Calculations on InRuO4 [#14] (T/K = 600) with r2SCAN meta-GGA yield a lattice thermal conductivity of 5.6 W/(m K), an isotopically pure lattice thermal conductivity of 5.6 W/(m K), a lattice thermal conductivity in 100 nm grains of 4.2 W/(m K), a lattice thermal diffusivity of 1.7 mm²/s, an isochoric heat capacity of 3.27 MJ/(m³ K) and a heat capacity weighted anharmonic linewidth percent of frequency of 3.6.

Calculations on Zn2FeAl3O8 [#166] (T/K = 600) with r²SCAN+U yield a lattice thermal conductivity of 11 W/(m K), an isotopically pure lattice thermal conductivity of 11 W/(m K), a lattice thermal conductivity in 100 nm grains of 7.2 W/(m K), a lattice thermal diffusivity of 2.8 mm²/s, an isochoric heat capacity of 3.85 MJ/(m³ K) and a heat capacity weighted anharmonic linewidth percent of frequency of 2.5.

Calculations on FeInTeO6 [P42nm] (at 300 K) with r²SCAN+U yield a lattice thermal conductivity of 14 W/(m K), an isotopically pure lattice thermal conductivity of 14 W/(m K), a lattice thermal conductivity in 100 nm grains of 8.0 W/(m K), a lattice thermal diffusivity of 5.3 mm²/s, an isochoric heat capacity of 2.66 MJ/(m³ K) and a heat capacity weighted anharmonic linewidth percent of frequency of 1.3.

With r²SCAN+rVV10, we obtain for diantimony trisulfide [#12] (T/K = 300) a lattice thermal conductivity of 1.5 W/(m K), an isotopically pure lattice thermal conductivity of 1.5 W/(m K), a lattice thermal conductivity in 100 nm grains of 1.2 W/(m K), a lattice thermal diffusivity of 1.1 mm²/s, an isochoric heat capacity of 1.34 MJ/(m³ K) and a heat capacity weighted anharmonic linewidth percent of frequency of 6.5. In experiments on Sb2S3 (Pnma), the thermal conductivity is 1.3 W/(m K) (300 K).

Calculations on beta-Ga2O3 [C2/m] (at 600 K) with r2SCAN meta-GGA yield a lattice thermal conductivity of 8.0 W/(m K), an isotopically pure lattice thermal conductivity of 8.1 W/(m K), a lattice thermal conductivity in 100 nm grains of 5.7 W/(m K), a lattice thermal diffusivity of 2.2 mm²/s, an isochoric heat capacity of 3.61 MJ/(m³ K) and a heat capacity weighted anharmonic linewidth percent of frequency of 3.0.

Calculations on Ca2BiCrO6 [P21/m] (at 600 K) with r²SCAN+U yield a lattice thermal conductivity (a) of 1.9 W/(m K), a lattice thermal conductivity (b) of 2.2 W/(m K) and a lattice thermal conductivity (c) of 2.0 W/(m K).

Calculations on orpiment (arsenious sulfide) (T/K = 600) with r²SCAN+rVV10 yield a lattice thermal conductivity of 1.7 W/(m K), an isotopically pure lattice thermal conductivity of 1.7 W/(m K), a lattice thermal conductivity in 100 nm grains of 1.4 W/(m K), a lattice thermal diffusivity of 0.97 mm²/s, an isochoric heat capacity of 1.71 MJ/(m³ K) and a heat capacity weighted anharmonic linewidth percent of frequency of 2.8.

Calculations on ZnInGaO4 [R3m] (at 600 K) with r2SCAN meta-GGA yield a lattice thermal conductivity (a) of 11 W/(m K), a lattice thermal conductivity (b) of 11 W/(m K) and a lattice thermal conductivity (c) of 7.4 W/(m K).

Calculations on Mg6CoMnO8 [#123] (T/K = 600) with r²SCAN+U yield a lattice thermal conductivity of 12 W/(m K), an isotopically pure lattice thermal conductivity of 12 W/(m K), a lattice thermal conductivity in 100 nm grains of 7.2 W/(m K), a lattice thermal diffusivity of 2.9 mm²/s, an isochoric heat capacity of 4.03 MJ/(m³ K) and a heat capacity weighted anharmonic linewidth percent of frequency of 3.0.

Calculations on CsGa3 [#119] (T/K = 600) with r2SCAN meta-GGA yield a lattice thermal conductivity of 0.82 W/(m K), an isotopically pure lattice thermal conductivity of 0.82 W/(m K), a lattice thermal conductivity in 100 nm grains of 0.69 W/(m K), a lattice thermal diffusivity of 0.52 mm²/s, an isochoric heat capacity of 1.58 MJ/(m³ K) and a heat capacity weighted anharmonic linewidth percent of frequency of 4.5.

With r2SCAN meta-GGA, we obtain for Gd2OSe2 [#62] (T/K = 300) a lattice thermal conductivity (a) of 1.3 W/(m K), a lattice thermal conductivity (b) of 4.9 W/(m K) and a lattice thermal conductivity (c) of 2.4 W/(m K).

Calculations on Ba3TaAs3O [Pnma] (at 300 K) with r²SCAN+rVV10 yield a lattice thermal conductivity of 2.0 W/(m K), an isotopically pure lattice thermal conductivity of 2.0 W/(m K), a lattice thermal conductivity in 100 nm grains of 1.4 W/(m K), a lattice thermal diffusivity of 1.6 mm²/s, an isochoric heat capacity of 1.22 MJ/(m³ K) and a heat capacity weighted anharmonic linewidth percent of frequency of 1.3.